First-principles data

When GaAlO3 (alloy, R-3c) is measured, the band gap is 6.45 eV (film, XPS energy-loss onset).
Q: What does GW (G₀W₀@PBEsol) give for the gallium aluminum oxide GaAlO3 (R3m, #160)?
A: The theoretical band gap is 3.89 eV.

Q: What does LDA give for GeSi3O8 (P312, #149) (P312 ordering, 38% unlike pairs)?
A: The theoretical band gap is 4.30 eV.

Task: estimate the PW91 result for Ba2NF (P-3m1) (+1.5% biaxial strain in the (0001) plane).
Answer: theoretical band gap 1.49 eV

Task: estimate the HSE03 result for a sheet of GeTe (+0.5% biaxial strain in its plane).
Answer: theoretical band gap 0.84 eV

Q: What does PBE give for the barium lanthanum niobium oxide Ba2LaNbO6 (C2/m, #12) ((001) in-plane biaxial strain of -1%)?
A: The theoretical band gap is 3.03 eV.

Task: estimate the r2SCAN0 result for MgAl2SiO6 (P-3m1, #164) ((0001) in-plane biaxial strain of -3%).
Answer: theoretical band gap 5.37 eV

Experiment gives CrVO4 (Cmcm) an optical gap of 2.62 eV (from a Tauc plot for direct transitions, at room temperature, by optical absorption, on a pressed polycrystalline pellet).
Task: estimate the HSE06 result for orthorhombic CrVO4 (Cmcm) (-0.5% uniaxial strain along [001]).
Answer: theoretical band gap 3.11 eV

Task: estimate the PBEsol result for intermetallic PdSn4 (Ccce, #68) (-1.5% uniaxial deformation along [001]).
Answer: theoretical band gap 0.00 eV

Task: estimate the PBEsol result for intermetallic Nb2Zr3Al (R32, #155).
Answer: theoretical band gap 0.00 eV

Task: estimate the HSE06@PBE result for SnTeSeO8 (P3m1, #156).
Answer: theoretical band gap 2.69 eV

Task: estimate the PBEsol result for the titanium molybdenum vanadium nitride TiMoVN3 (Imm2, #44).
Answer: theoretical band gap 0.00 eV

Q: What does HSE06@PBE give for Si2GeN4 (P21/m, #11) ([100], [010] shear strain component = +1.2%)?
A: The theoretical band gap is 4.97 eV.

Task: estimate the RPBE result for ZnGeSi2P4 (I-4, #82).
Answer: theoretical band gap 0.00 eV

Task: estimate the rVV10+U result for the sodium lanthanum titanium oxide NaLaTi2O6 (P4/mmm, #123) (+2.4% uniaxial deformation along [010], cell otherwise fixed).
Answer: theoretical band gap 2.55 eV

Task: estimate the PBEsol result for the gold gallium telluride AuGaTe2 (P-3m1, #164).
Answer: theoretical band gap 0.00 eV

Q: What does r²SCAN give for Pb7GeO8 (Cm) (on the lattice of Sn7GeO8)?
A: The theoretical band gap is 1.31 eV.

Q: What does AM05 give for the hafnium zirconium titanium nitride HfZr6TiN8 (P2/m, #10)?
A: The theoretical band gap is 0.00 eV.

Task: estimate the PBE result for intermetallic TiMo (R-3m, #166) (under 6 GPa).
Answer: theoretical band gap 0.00 eV

Q: What does PBEsol give for CoPd2NiGe4 (Pm) (-1% biaxial strain in the (001) plane)?
A: The theoretical band gap is 0.00 eV.

In experiments on NaLaW2O8 (I41/a), the optical gap is 4.07 eV (powder, UV absorption spectroscopy).
Task: estimate the mBJ result for NaLaW2O8 (I-4).
Answer: theoretical band gap 4.82 eV

Task: estimate the PBEsol result for Zn4SiS6 (Cc, #9).
Answer: theoretical band gap 1.58 eV

Task: estimate the WC result for ScTaGeO (P-6m2, #187).
Answer: theoretical band gap 0.00 eV

When LaO (NaCl type, Fm-3m) is measured, the band gap is 0 eV (metallic, no gap).
Q: What does PBE give for LaO (R3m)?
A: The theoretical band gap is 0.00 eV.

Task: estimate the PBEsol result for the barium calcium hafnium oxide BaCaHf2O6 (P4/mmm, #123) (constrained to the BaSrHf2O6 lattice).
Answer: theoretical band gap 3.53 eV